DFT results

Within HSE06, CaNiCoC₂ [I-4m2, #119] is found to have a cell volume per atom of 11.4 Å³/atom.
Within PET-MAD-S 1.6 (machine-learned potential), MgGaAlSe₃Te [P1, #1] is found to have a cell volume per atom of 27.3 Å³/atom.
Li2CdSTe [P3m1] (+1.5% biaxial strain in the (0001) plane) was studied in PBEsol, where its cell volume per atom equals 22.1 Å³/atom.
Within PBEsol, Rh5Ni [P-3m1] is found to have a cell volume per atom of 13.1 Å³/atom.
Within LDA, Ba₂MgS₂Br₂ [I4/mmm, #139] is found to have a cell volume per atom of 27.4 Å³/atom.
Pb₂ScBiO₆ [Fm-3m, #225] was studied in PBEsol, where its cell volume per atom equals 14.1 Å³/atom.
Within PBEsol, Li₄Sn₂S₅O [Cm, #8] is found to have a cell volume per atom of 19.5 Å³/atom.
Within r2SCAN+D3(BJ), Mo₂Re₂S₇Te [Pm, #6] is found to have a cell volume per atom of 18.6 Å³/atom.
Within HSE06, BaAgPTe₄ [I-4, #82] is found to have a cell volume per atom of 40.3 Å³/atom.
Ca2CrO3Br [P4/nmm] was studied in r2SCAN+rVV10 (remark: not the ground state), where its cell volume per atom equals 15.1 Å³/atom.
Within PET-OMat-S (machine-learned potential), HfTaW₂C₄ [C2/m, #12] ((001) biaxial strain, ε = +0.8%) is found to have a cell volume per atom of 11.3 Å³/atom.
ilmenite-type LiNbO3 [R-3] (+0.75% uniaxial strain along [1-100]) was studied in PBEsol, where its cell volume per atom equals 11.1 Å³/atom. As measured, unstrained LiNbO3 (R-3) has a volume of 11.26 Å³/atom (diffraction).
CeCoGeH [P4/nmm] was studied in LDA, where its cell volume per atom equals 13.8 Å³/atom. Measurements on it find a volume of 15.78 Å³/atom (diffraction).
Within PET-OMat-S (machine-learned potential), MoSi2-type Cr₂Al (+0.5% axial strain in the [001] direction) is found to have a cell volume per atom of 12.9 Å³/atom.
Pb₃SnSeTe₃ [R3m, #160] was studied in MACE-MPA-0 (machine-learned potential), where its cell volume per atom equals 33.5 Å³/atom.
Within rev-vdW-DF2, tin ditelluride [P6₃mc, #186] (+1.5% axial strain in the [0001] direction) is found to have a cell volume per atom of 31.5 Å³/atom.
C₈H₇BrO₂Ru [P-1, #2] was studied in r2SCAN+D3(BJ), where its cell volume per atom equals 11.8 Å³/atom. Measurements on it find a volume of 12.71 Å³/atom (298 K, diffraction).
Cd₂Hg₃S₅ [R3m, #160] (-2.4% axial strain in the [1-100] direction) was studied in PBEsol, where its cell volume per atom equals 25.1 Å³/atom.
carbon ditelluride [Cmce, #64] (at p = 6 GPa) was studied in HSE06+D3(BJ), where its cell volume per atom equals 20.4 Å³/atom.
cubic AlBiO₃ was studied in SCAN+rVV10, where its cell volume per atom equals 10.5 Å³/atom.
Ni₂AuSn₄ [R-3m, #166] (at p = 8 GPa) was studied in PBEsol, where its cell volume per atom equals 18.2 Å³/atom.
Within r²SCAN, CaTlO₆I [P312, #149] is found to have a cell volume per atom of 14.1 Å³/atom.
Within HSE06, Sc₂FeAl₄Sn₂ [I4/mmm, #139] is found to have a cell volume per atom of 18.7 Å³/atom.
Within r²SCAN, B2 TiAu is found to have a cell volume per atom of 17.3 Å³/atom. In experiments on it, the volume is 17.23 Å³/atom (diffraction).